First-principles data

| formula | space group | theory | ΔE_f [eV atom⁻¹] | measured |
|---|---|---|---|---|
| skutterudite iridium triantimonide | - | r2SCAN+D4 | -0.40 | formation enthalpy = -182 kJ/mol (powder, high-temperature direct synthesis calorimetry) |
| Heusler Ru₂MnSi | - | MACE-MPA-0 (a learned potential that was trained on PBE), at its own relaxed structure and not DFT's | -0.46 | - |
| L12 Mn3Ir | Pm-3m | r2SCAN+rVV10, corrected for spin-orbit coupling | -0.36 | - |
| ErAu | Pm-3m | RPBE | -0.88 | - |
| tetragonal Ti₂Ag | I4/mmm | BEEF-vdW, with its ensemble's spread | -0.03 | formation enthalpy = -6.901 kJ/mol (powder, direct synthesis calorimetry) |
| B2 ScIr | Pm-3m | HSE06 | -1.22 | formation enthalpy = -180 kJ/mol (give or take 0.031, by direct synthesis calorimetry) |
| orthorhombic tantalum nickel sulfide (Ta₂NiS₅) | Cmcm | r2SCAN+rVV10, corrected for spin-orbit coupling | -1.06 | - |
| tetragonal potassium superoxide | - | LDA | -1.12 | formation enthalpy = -284.9 kJ/mol, or -0.9843 eV/atom (298.15 K) |
| triclinic Ba₂B₁₀O₁₇ | P1̄ | BEEF-vdW | -2.57 | - |
| orthorhombic CaZn₂ | Imma | HSE06 | -0.26 | formation enthalpy = -22.5 kcal/mol (298 K) |
| o-lithium borohydride | - | PBE0 | -0.36 | formation enthalpy = -190.8 kJ/mol (298 K) |
| A15 Cr₃Ga | - | revPBE+D3 | -0.09 | formation enthalpy = -47.2 kJ/mol (powder, 298 K, direct synthesis calorimetry) |